Computed values

At the LDA level, Ru substituting for Fe in FeIr7 (space group I4/mmm) (1 in 4) (remark: doubtful: it includes the strain energy of another functional's geometry) shows a ΔE_sub of 0.14 eV.

At the rev-vdW-DF2 level, Ti4Mo (space group P21/m) shows a density of states N(E) averaged over approximately EF ± 0.2 eV of 1.366 states/eV per atom.

According to PBEsol, a neutral Cr-site vacancy (v_Cr) (site 2 of 3) in trigonal Ta3VCr7Al (space group P3m1) (relative to the pure elements, supercell of 36 atoms) has a formation energy E_f of 2.94 eV.

At the r2SCAN level, a neutral La-site vacancy (V_La) (site 2 of 2) in orthorhombic La3ScO6 (space group Amm2) (periodic cell with 30 atoms) (remark: doubtful) shows a total spin magnetic moment of the cell of 3 μ_B.

Experimentally, Mo2Se3Te (alloy, P63/mmc) has an optical gap of 1.42 eV (1 layer, photoluminescence peak). At the HSEsol level, a nanosheet of monoclinic Mo2Se3Te (space group Pm) (1 monolayer) shows a calculated lowest direct band-gap energy E_dir of 0.489 eV.

At the HSE06 level, orthorhombic HfIr2Ga (space group Fmmm) shows a density of states N(E) averaged over approximately EF ± 0.4 eV of 0.171 states/eV per atom, a polycrystalline shear modulus in the Voigt-Reuss-Hill approximation of 111.0 GPa, a Hill Young's modulus EH of 288.4 GPa, a ν (Hill average) of 0.299, an aggregate compressional wave velocity VP of 4.787 km/s and a polycrystalline transverse sound velocity of 2.562 km/s.

According to r2SCAN, a neutral Pt vacancy (site 1 of 5) in TaFePt14 (space group P4/mmm) (32-atom cell) has a density of states N(E) averaged over approximately EF ± 0.4 eV of 0.917 states/eV per atom, a spin polarisation in the vicinity of the Fermi level of -4.98 %, a total spin magnetic moment of the cell of 11.45 μ_B and a highest spin moment of any atom of 3.648 μ_B.

According to r2SCAN+SOC, Ag at the Cu position (Ag_Cu) in tetragonal La2CoCuC (space group P4/mmm) (1-in-6 replacement) has a ΔE_sub of -0.38 eV.

According to LDA, orthorhombic K2PtI3Br (space group Amm2) (remark: doubtful: it includes the strain energy of another functional's geometry) has a heat of formation of -1.21 eV/atom.

At the PBEsol level, Pt at the Mo position (Pt_Mo) (10-fold site) in monoclinic MoAl4 (space group Cm) (1-in-6 replacement) shows a ΔE_sub of -0.84 eV.

At the HSEsol level, the (100) surface of SrPd2Sb2 (space group P4/nmm) (11.6 Å film) shows a work function of 4.14 eV.

At the PBEsol level, a (001)-oriented surface of orthorhombic FeCo5Ga6 (space group Immm) (12.0 Å thick film) shows a density of states N(E) averaged over approximately EF ± 0.2 eV of 0.771 states/eV per atom.

According to vdW-DF2, a (001)-oriented surface of monoclinic Cs2PuO2Cl4 (space group C2/m) (17.7 Å thick film) has a magnetic moment per atom of 0.22 μ_B/atom.

According to HSE06+D3(BJ), monoclinic W4SnS10 (space group Cm) has a calculated lowest direct band-gap energy E_dir of 0.258 eV.

According to r2SCAN, As substituting for Ta in θ-TaN (space group P-6m2) (1 in 18) has a lattice parameter along the a axis of 2.936 Å, a lattice parameter c of 2.897 Å, an average distance from the dopant site to its 6 nearest neighbors of 2.376 Å and a relative change in mean atomic volume of 0.435 %.

According to DD-RSH-CAM, rhombohedral perovskite KNbO3 has a calculated maximum gap around the Fermi energy of 4.499 eV and a calculated highest occupied to lowest unoccupied eigenvalue gap of 4.499 eV.

According to r2SCAN+SOC, a neutral Sc interstitial in Sc5As4Se (space group I4/m) (30-atom cell, from the pure elements) (remark: doubtful: it includes the strain energy of another functional's geometry) has a formation energy E_f of 4.57 eV.

According to r2SCAN, Rh at the Pb position (Rh_Pb) in B1 PbTe (1-in-16 replacement) has a lattice parameter along the a axis of 6.489 Å, an average distance from the dopant site to its 6 nearest neighbors of 2.831 Å and a relative change in mean atomic volume of -2.157 %.

At the PBEsol level, Mg at the Rh position (Mg_Rh) in L12 TiRh3 (1-in-24 replacement) shows a density of states N(E) averaged over approximately EF ± 0.4 eV of 0.888 states/eV per atom.

According to r2SCAN, Cd substituting for Pd in Y3PdAg2 (space group P-3m1) (1 in 6) has a density of states N(E) averaged over approximately EF ± 0.4 eV of 0.644 states/eV per atom.

According to r2SCAN, In substituting for Ge in A15 Mo3Ge (space group Pm-3n) (1 in 8) has a lattice parameter along the a axis of 4.954 Å, an average distance from the dopant site to its 12 nearest neighbors of 2.823 Å and a relative change in mean atomic volume of 1.219 %.

At the SOGGA level, a (010)-oriented surface of orthorhombic Cd3ZnTe4 (space group Pmc21) (15.6 Å thick film) shows an E_vac − E_VBM of 5.14 eV.

At the PBEsol level, NaAl2TaO6 (space group R-3) shows a stiffness matrix element C44 of 59.37 GPa, a ν (Hill average) of 0.265, an aggregate compressional wave velocity VP of 6.912 km/s, a polycrystalline transverse sound velocity of 3.909 km/s and a Debye temperature (elastic) of 582.0 K.

According to r2SCAN, a (11-20)-oriented surface of trigonal CaAg2Se2 (space group P-3m1) (4.3 Å thick film) has an E_vac − E_VBM of 5.04 eV.